When a (100)-oriented AgIBr<sub>2</sub> surface [C2/m, No. 12] (14.7 Å slab) is calculated with r²SCAN+D4, the calculated electronic band gap is 0.77 eV. We ran HSE06+D3(BJ) on a 2D sheet of ordered PtS<sub>0.5</sub>Se<sub>1.5</sub> [P2<sub>1</sub>/m, No. 11] (2-layer slab) and found that its calculated electronic band gap is 1.14 eV. When a (100)-oriented BaAu<sub>2</sub>Ga<sub>2</sub> surface [I4/mmm, No. 139] (9.1 Å slab) is calculated with r²SCAN, the calculated electronic band gap is 0.00 eV. We ran HSEsol on a (110) film of Cs2TlMnCl6 (about 8 Å thick (on the ordered crystal's own axes), with I for the outermost Cl) and found that its calculated electronic band gap is 0.00 eV. When a (100) film of Mn2ZrGe2 (about 8 Å thick (on the ordered crystal's own axes)) is calculated with HSE06, the calculated electronic band gap is 0.00 eV. When a (110)-oriented Y<sub>6</sub>AsN<sub>2</sub>S<sub>2</sub> surface [C2/m, No. 12] (15.9 Å slab) is calculated with HSE06, the calculated electronic band gap is 0.00 eV. We ran HSE06+D3 on a 2D sheet of BSe [Fmm2, No. 42] (3-layer slab) and found that its calculated electronic band gap is 3.13 eV. When Ge<sub>2</sub>BiSb<sub>3</sub>Te<sub>8</sub> [Cm, No. 8] is calculated with LDA, the calculated electronic band gap is 0.26 eV. When MoCrAsP<sub>3</sub> [Cm, No. 8] is calculated with HSE06, the calculated electronic band gap is 0.00 eV. We ran LDA on WMoO6 [Pm] and found that its calculated electronic band gap is 1.43 eV. Experimentally, BN (hexagonal, P63/mmc) has a band gap of 5.9 eV (monolayer, 298 K, approximate value). When a 2D sheet of h-BN (5-layer slab) is calculated with HSE06, the calculated electronic band gap is 5.59 eV. We ran HSE06 on the (100) surface of Ir3Zn [I4/mmm] (9.6 Å film) and found that its calculated electronic band gap is 0.00 eV. When a (100)-oriented BaPt<sub>2</sub>Zn<sub>2</sub> surface [I4/mmm, No. 139] (4.3 Å slab) is calculated with HSE12s, the calculated electronic band gap is 0.00 eV. We ran HSE06 on the (110) surface of BeGeAs2 [I-42d] (11.4 Å film) and found that its calculated electronic band gap is 0.89 eV. When Ca<sub>2</sub>IrPdZn [Imm2, No. 44] is calculated with r²SCAN-L, the calculated electronic band gap is 0.00 eV. Experiment gives bulk Y2O3 (Ia-3) an optical gap of 5.61 eV (polycrystal, Tauc analysis of the UV absorption edge). When a (001)-oriented Gd2S3-type Y<sub>2</sub>O<sub>3</sub> surface (6.4 Å slab) is calculated with HSEsol, the calculated electronic band gap is 4.92 eV. We ran r²SCAN on a (010)-oriented ScRh<sub>6</sub>Ga<sub>5</sub> surface [Cmmm, No. 65] (12.8 Å slab) and found that its calculated electronic band gap is 0.00 eV. We ran HSE06 on ordered Zn<sub>0.5</sub>Hg<sub>0.5</sub>S<sub>0.25</sub>Te<sub>0.75</sub> [Cm, No. 8] and found that its calculated electronic band gap is 0.20 eV. We ran r²SCAN on Fe<sub>2</sub>Pt<sub>4</sub>Ni<sub>3</sub> [C2/m, No. 12] and found that its calculated electronic band gap is 0.00 eV. When CuAg<sub>2</sub>O [C2/m, No. 12] is calculated with HSEsol, the calculated electronic band gap is 0.00 eV. When a (100)-oriented YTiNbIr<sub>2</sub> surface [I-4m2, No. 119] (4.3 Å slab) is calculated with r²SCAN+SOC, the calculated electronic band gap is 0.00 eV. We ran HSE06 on Hf<sub>2</sub>MoPd [P4/mmm, No. 123] and found that its calculated electronic band gap is 0.00 eV. We ran HSE06 on a (110)-oriented HfNbMn<sub>2</sub> surface [Fm-3m, No. 225] (8.7 Å slab) and found that its calculated electronic band gap is 0.00 eV. When Mn<sub>2</sub>FeGe [F-43m, No. 216] is calculated with HSE06, the calculated electronic band gap is 0.00 eV. We ran HSE06 on a (100)-oriented YIrPtSi<sub>2</sub> surface [P4/nmm, No. 129] (10.2 Å slab) and found that its calculated electronic band gap is 0.00 eV. We ran HSE06 on ordered PbSnSe<sub>0.5</sub>Te<sub>1.5</sub> [Cm, No. 8] and found that its calculated electronic band gap is 0.48 eV. We ran LDA on AgGeSiP<sub>3</sub> [P1, No. 1] and found that its calculated electronic band gap is 0.00 eV. We ran HSE06 on KFeCl<sub>3</sub> [C2/m, No. 12] and found that its calculated electronic band gap is 2.59 eV. We ran MVS on ordered MnAl<sub>0.75</sub>Ga<sub>2.25</sub> [P2/m, No. 10] and found that its calculated electronic band gap is 0.00 eV. When a (110)-oriented Sr<sub>2</sub>PdAg surface [Fm-3m, No. 225] (10.6 Å slab) is calculated with rev-vdW-DF2, the calculated electronic band gap is 0.00 eV. When the (11-20) surface of KZnP [P63/mmc] (6.1 Å film) is calculated with HISS, the calculated electronic band gap is 2.00 eV. We ran HSE06 on a (001)-oriented EuGa surface [C2/m, No. 12] (10.5 Å slab) and found that its calculated electronic band gap is 0.00 eV.